First-principles data

At the SOGGA level, the SnInSb (11-20) surface [P63mc] (6.4 Å thick film) shows a theoretical E_gap of 0.00 eV.
According to LDA, a 2D form of Ta2Te2Se [C2/m] (2-layer-thick film) has a work function of 5.06 eV.
According to r2SCAN, a silicon-for-germanium substitution (Si_{Ge}) in Ni2BaGe [P63/mmc] (on 1 of 8 sublattice sites) has an electronic density of states near the Fermi level (within about 0.4 eV) of 0.664 states/eV per atom.
Experiment gives bulk CaSnO3 (R-3) a band gap of 4.4 eV (powder, optical absorption). According to HSE06, the (11-20) surface of CaSnO3 [R-3] (8.3 Å film) has a theoretical E_gap of 3.78 eV.
According to r2SCAN, a lanthanum-for-calcium substitution (La_{Ca}) in CaC6 [P63/mmc] (on 1 of 8 sublattice sites) has an electronic density of states near the Fermi level (within about 0.4 eV) of 0.197 states/eV per atom.
In the lab, MgTa2O6 (P42/mnm) shows an optical gap of 4.28 eV (at an unstated temperature, from the absorption edge in transmission, on a single crystal). At the HSE06 level, a scandium-for-tantalum substitution (Sc_{Ta}) in trirutile-type magnesium tantalate (on 1 of 8 sublattice sites) (remark: doubtful: the moment doesn't fit the electron count, so bands are partly filled on this k-mesh) shows a theoretical widest gap in the density of states around EF of 3.831 eV, a theoretical ε(lowest unoccupied) − ε(highest occupied) of 0.000 eV, a net magnetic moment of the simulation cell (spin only) of 1.749 μB and a highest spin magnetic moment among all atomic sites of 0.441 μB.
According to BEEF-vdW, the Co3IrRu (010) surface [Imm2] (5.3 Å thick film) has a magnetic moment of 0.93 μB/atom.
According to HISS, the Eu2O2S (11-20) surface [P-3m1] (3.8 Å thick film) has a magnetic moment of 2.40 μB/atom.
At the r2SCAN level, neutral antisite hafnium on the rhodium sublattice (Hf_{Rh}) (8-fold site) in InRh4Hf3 [R-3m] (32-atom supercell, elemental reference states) shows a defect formation enthalpy ΔHf of 2.88 eV.
At the r²SCAN+D3(BJ) level, a sodium-for-tantalum substitution (Na_{Ta}) in TaS2 (tantalum disulfide) [R-3m] (on 1 of 8 sublattice sites) shows an a-axis lattice constant of 3.443 angstrom, a c-axis lattice parameter of 35.22 angstrom, a mean distance between the dopant and its 6 nearest neighbours of 2.561 angstrom and a relative variation of the volume per atom of 2.514 %.
At the r²SCAN+D3(BJ)-ATM level, the (010) surface of Sc6SiSe5 [C2/m] (17.2 Å film) shows an electronic density of states near the Fermi level (within about 0.2 eV) of 0.538 states/eV per atom.
According to r²SCAN+SOC, a magnesium-for-titanium substitution (Mg_{Ti}) (site 2 of 2) in V3TaTi4C4 [R3m] (on 1 of 8 sublattice sites) has a substitutional energy of 1.82 eV.
According to PBEsol, the MoBaSbO6 (11-20) surface [P312] (8.1 Å thick film) has a work function of 6.60 eV.
According to PBE0, an arsenic-for-sulfur substitution (As_{S}) in Al2Ag2STe3 [C2] (on 1 of 4 sublattice sites) has a theoretical widest gap in the density of states around EF of 1.309 eV, a net magnetic moment of the simulation cell (spin only) of 1 μB and a highest spin magnetic moment among all atomic sites of 0.297 μB.
According to r2SCAN, Ir4FeY2P3 [C222] has an electronic density of states near the Fermi level (within about 0.4 eV) of 0.281 states/eV per atom, an electron spin polarization in an energy window around EF of -0.12 % and a highest spin magnetic moment among all atomic sites of 2.776 μB.
At the r2SCAN level, the CoZr2Si2 (010) surface [C2/m] (3.8 Å thick film) shows a work function of 4.22 eV.